Simulation summary

Task: estimate the PBE0 result for GdScWO<sub>6</sub> in Pna2<sub>1</sub>.
Answer: largest atom-resolved magnetic moment 6.89 Bohr magnetons, saturation magnetic polarisation J<sub>s</sub> 0.00 T and energetic preference for ferromagnetism over the lowest-lying alternative ordering 0.0 meV per magnetic atom

Q: What does r2SCAN+U give for orthorhombic VPO<sub>4</sub> in Cmcm?
A: The formation enthalpy is -2.57 eV atom⁻¹.

Task: estimate the HSE06 result for Cs2CrSnCl6 in I4/mmm.
Answer: calculated band gap 1.63 eV

Q: What does r²SCAN give for LuAlO<sub>3</sub> perovskite?
A: The modulus of elasticity in shear is 128 GPa and the tensile modulus is 323 GPa.

Q: What does r²SCAN give for Sc<sub>2</sub>Rh<sub>5</sub>AuB<sub>2</sub> in P4/mmm?
A: The volume is 14.1 A^3/atom.

Task: estimate the r2SCAN+rVV10 result for Pt2SeS4 in Cmcm.
Answer: magnetic moment per atom 0.00 μ_B/atom

Q: What does r2SCAN+U give for VSO<sub>4</sub> in Cmcm?
A: The formation enthalpy is -1.87 eV atom⁻¹.

Q: What does r2SCAN+rVV10 give for CdZnCl4 in Fd-3m?
A: The magnetic moment per atom is 0.00 μ_B/atom.

Q: What does r²SCAN give for MnCoGeSi in P2<sub>1</sub>?
A: The formation enthalpy is -0.15 eV atom⁻¹.

Task: estimate the r²SCAN result for Ba<sub>3</sub>Al<sub>4</sub>Ge<sub>4</sub> in P-6m2.
Answer: volume 30.5 A^3/atom

Q: What does r²SCAN give for Nb4VGeB2 in I4/mcm?
A: The volume is 13.8 A^3/atom.

Task: estimate the r2SCAN+rVV10 result for PbEu2SnTe4 in P4/mmm.
Answer: volume 34.0 A^3/atom

Q: What does DD-r2SCANH with spin-orbit coupling give for RbAl(SeO<sub>4</sub>)<sub>2</sub> in C2/m?
A: The minimum direct energy gap less the fundamental gap with the dielectric-dependent hybrid DD-r²SCANH is 0.30 eV.

Experiment gives Mg2TiO4 (alloy, Fd-3m) a formation enthalpy of -2163 kJ/mol (298 K, quoted from thermochemical tables).
Q: What does HSE06 give for Mg<sub>2</sub>TiO<sub>4</sub> in Pnma?
A: The formation enthalpy is -2.95 eV atom⁻¹.

Q: What does PBEsol+DMFT at 600 K give for CrVO3 in R32 (double counting: following, kelvin: 600)?
A: The magnetic-ion contribution to the states at the poorer edge of that gap is 78 %.

Experimentally, SiO2 (P42/mnm) has an optical gap of 8.75 eV (single crystal, 290 K, optical absorption threshold).
Q: What does PBE give for β-cristobalite SiO<sub>2</sub> in Fd-3m?
A: The calculated smallest direct band-gap energy E<sub>g</sub>,dir is 5.37 eV.

Q: What does r2SCAN+rVV10 give for MnVO<sub>3</sub>(SO<sub>4</sub>) in P2<sub>1</sub> (remark: the magnetic order is undecided)?
A: The largest atom-resolved magnetic moment is 3.17 Bohr magnetons, the saturation magnetic polarisation J<sub>s</sub> is 0.00 T and the energetic preference for ferromagnetism over the lowest-lying alternative ordering is -1 meV per magnetic atom.

Q: What does PBE give for CuSe<sub>3</sub>S<sub>6</sub> in C2?
A: The formation enthalpy is 0.04 eV atom⁻¹.

Q: What does PET-MAD, harmonic (on a structure that the potential relaxed and DFT didn't) give for NaNbOBr<sub>4</sub> in P1?
A: The wavenumber of the lowest-lying q = 0 optical phonon computed with an ML potential (negative for an unstable mode) is 47 cm^-1, the highest Γ-point phonon frequency without LO-TO splitting (machine-learning potential) is 716 cm^-1, the phonon ω<sub>min</sub> over cell-doubling q (ML potential, < 0 if imaginary) is -7 cm^-1 and the upper limit of the phonon spectrum predicted by an ML potential is 914 cm^-1.

Task: estimate the PBE result for LiMnGe in F-43m.
Answer: magnetic moment per atom 1.25 μ_B/atom

In the lab, FeCr2S4 (daubreelite, Fd-3m) shows a formation enthalpy of -566.8 kJ/mol (298.15 K).
Q: What does r²SCAN give for FeCr2S4 in P-3m1?
A: The formation enthalpy is -0.89 eV atom⁻¹.

Task: estimate the r2SCAN+rVV10 result for Li<sub>3</sub>Fe<sub>5</sub>S<sub>8</sub> in P-42m.
Answer: formation enthalpy -0.76 eV atom⁻¹

Task: estimate the r²SCAN result for ordered CsHgI<sub>2.5</sub>Br<sub>0.5</sub> in P1.
Answer: formation enthalpy -0.99 eV atom⁻¹

Q: What does r²SCAN give for Ta2Os5IrB in P4/nmm?
A: The volume is 14.0 A^3/atom.

Experiment gives FeAsSe (P21/c) a density of 7.24 g/cm³ (arsenopyrite type, 298 K, X-ray density).
Task: estimate the r²SCAN result for arsenopyrite-type FeAsSe.
Answer: ρ 7.40 g cm⁻³ and cohesive energy per atom 3.56 eV atom⁻¹

Q: What does PBE give for Cu<sub>3</sub>Ta<sub>4</sub>S<sub>8</sub> in R3m?
A: The ρ is 7.46 g cm⁻³, the E<sub>hull</sub> (compound itself excluded from the hull) is 19 meV/atom, the cohesive energy per atom is 5.38 eV atom⁻¹ and the N(E<sub>F</sub>) is 0.22 per eV per atom.

Measurements on MgCu2 (Fd-3m) find a shear modulus of 36 GPa (Voigt average from measured stiffnesses).
Task: estimate the r²SCAN result for MgCu<sub>2</sub> in Fd-3m.
Answer: modulus of elasticity in shear 33 GPa and tensile modulus 89 GPa

Task: estimate the HSE06 result for YCuS2 in P21/c.
Answer: calculated band gap 2.26 eV

Q: What does r²SCAN give for BaCdSb in Cmc2<sub>1</sub>?
A: The formation enthalpy is -0.89 eV atom⁻¹.

Q: What does HSE06 give for KPaO<sub>3</sub> in Fd-3m?
A: The calculated smallest direct band-gap energy E<sub>g</sub>,dir is 4.26 eV.

When TaV2 (Fd-3m) is measured, the shear modulus is 47.8 GPa (10 K, resonant ultrasound spectroscopy). When TaV2 (alloy, Im-3m) is measured, the Young's modulus is 143.8 GPa (295 K, resonant ultrasound spectroscopy).
Q: What does PBE give for C15 TaV<sub>2</sub>?
A: The modulus of elasticity in shear is 34 GPa and the tensile modulus is 97 GPa.

Q: What does r²SCAN give for TlSr2YCu2O7 in P4/mmm?
A: The largest atom-resolved magnetic moment is 0.49 Bohr magnetons, the saturation magnetic polarisation J<sub>s</sub> is 0.00 T and the energetic preference for ferromagnetism over the lowest-lying alternative ordering is -60 meV per magnetic atom.